First-principles data

With PBEsol, we obtain for olivine-type Al2MgS4 (+0.75% (010) biaxial strain) a lattice constant a of 12.57 Å, a lattice constant b of 7.157 Å, a lattice constant c of 5.953 Å, a density of 2.560 g/cm³, a mean distance to the nearest neighbour of 2.324 Å and a shortest distance from S to its first shell of neighbours of 2.244 Å. Measurements on Al2MgS4 (Pnma) find a = 12.511, b = 7.22, c = 5.921 Å (diffraction, on the paper's own axes).

With rev-vdW-DF2, we obtain for trigonal SnGe2SeTe2 (No. 156) a lattice constant a of 4.224 Å, a lattice constant c of 10.72 Å, a density of 5.997 g/cm³ and a mean distance to the nearest neighbour of 2.866 Å.

Calculations on Nb2O5 (P2/m) (-1% uniaxial strain along [010]) with r2SCAN yield a lattice constant a of 3.848 Å, a lattice constant b of 3.814 Å, a lattice constant c of 6.747 Å, a density of 4.595 g/cm³, a mean distance to the nearest neighbour of 1.911 Å and a shortest distance from O to its first shell of neighbours of 1.901 Å. Measurements on Nb2O5 (P2/m) find a = 21.08, b = 3.83, c = 19.33 Å (298 K, powder X-ray diffraction, on the paper's own axes). Measurements on unstrained Nb2O5 (H-Nb2O5, P2/m) find a density of 4.55 g/cm³.

Calculations on Ga5AlN3Sb3 (Pm) with PBE yield a lattice constant a of 7.837 Å, a lattice constant b of 3.262 Å, a lattice constant c of 10.80 Å, a density of 4.748 g/cm³, a mean distance to the nearest neighbour of 2.177 Å and a β of the conventional cell of 97.37 °.

With PBE, we obtain for tetragonal Mn-Co-Pt compound Mn3Co3Pt2 (No. 99) (remark: not the ground state) a lattice constant a of 3.786 Å, a lattice constant c of 7.450 Å, a density of 11.38 g/cm³, a mean distance to the nearest neighbour of 2.574 Å, a shortest distance from Mn to its first shell of neighbours of 2.595 Å and a longest distance from Mn to its first shell of neighbours of 2.819 Å.

Calculations on VNbO4 (P21/c) (no spin) with PBE yield a lattice constant a of 5.568 Å, a lattice constant b of 4.778 Å, a lattice constant c of 5.573 Å, a density of 5.242 g/cm³ and a mean distance to the nearest neighbour of 1.974 Å.

Calculations on orthorhombic Pb3S2Se (No. 63) with PBE yield a lattice constant a of 6.082 Å, a lattice constant b of 18.24 Å and a lattice constant c of 6.082 Å.

With PBEsol, we obtain for rhombohedral zinc scandium aluminum oxide Zn2ScAl3O8 (No. 166) (+1.6% (0001) biaxial strain) a lattice constant a of 5.875 Å, a lattice constant c of 14.47 Å, a density of 4.429 g/cm³, a mean distance to the nearest neighbour of 1.957 Å, a shortest distance from Sc to its first shell of neighbours of 2.071 Å and a longest distance from Sc to its first shell of neighbours of 2.071 Å.

With PBEsol, we obtain for CuInI4 (R-3m) a lattice constant a of 5.544 Å, a lattice constant c of 22.56 Å, a density of 5.690 g/cm³ and a mean distance to the nearest neighbour of 2.884 Å.

Calculations on trigonal AlGaNAs (No. 156) with PBE yield a lattice constant a of 3.609 Å, a lattice constant c of 18.01 Å, a density of 4.553 g/cm³, a mean distance to the nearest neighbour of 2.102 Å, a shortest distance from As to its first shell of neighbours of 2.354 Å and a longest distance from As to its first shell of neighbours of 2.517 Å.

Calculations on tetragonal La-Y-Au-Bi compound LaYAu2Bi4 (No. 99) with PBEsol yield a lattice constant a of 4.648 Å, a lattice constant c of 9.661 Å, a density of 11.60 g/cm³, a mean distance to the nearest neighbour of 3.108 Å, a shortest distance from Bi to its first shell of neighbours of 2.950 Å and a longest distance from Bi to its first shell of neighbours of 3.879 Å.

With PBEsol, we obtain for trigonal Ge3Si (No. 156) a lattice constant a of 3.965 Å, a lattice constant c of 13.01 Å, a density of 4.610 g/cm³, a mean distance to the nearest neighbour of 2.425 Å, a shortest distance from Ge to its first shell of neighbours of 2.405 Å and a longest distance from Ge to its first shell of neighbours of 2.470 Å.

With PBEsol, we obtain for trigonal silver aluminum indium oxide Ag6Al5InO12 (No. 162) a lattice constant a of 5.104 Å, a lattice constant c of 12.24 Å, a density of 6.549 g/cm³ and a mean distance to the nearest neighbour of 1.976 Å.

With PBE, we obtain for monoclinic Pt2Ni2GeSi3 (No. 6) a lattice constant a of 5.442 Å, a lattice constant b of 3.543 Å, a lattice constant c of 5.926 Å, a density of 9.656 g/cm³, a mean distance to the nearest neighbour of 2.378 Å and a β of the conventional cell of 90.20 °.

Calculations on Co3Ni2Si10 (C2/m) with PBEsol yield a lattice constant a of 11.90 Å, a lattice constant b of 5.322 Å, a lattice constant c of 8.425 Å, a density of 5.050 g/cm³, a mean distance to the nearest neighbour of 2.297 Å and a β of the conventional cell of 134.9 °.

Calculations on orthorhombic cobalt boride CoB (No. 62) ([100] axis strained uniaxially by -1.2%) with PBEsol yield a lattice constant a of 5.034 Å, a lattice constant b of 3.067 Å, a lattice constant c of 3.904 Å, a density of 7.686 g/cm³, a mean distance to the nearest neighbour of 1.954 Å and a shortest distance from B to its first shell of neighbours of 1.853 Å. As measured, CoB (Pnma) has a = 5.25, b = 3.042, c = 3.956 Å (powder X-ray diffraction, on the paper's own axes). As measured, unstrained CoB (Pnma) has a density of 7.25 g/cm³ (single crystal, 291 K, specific gravity).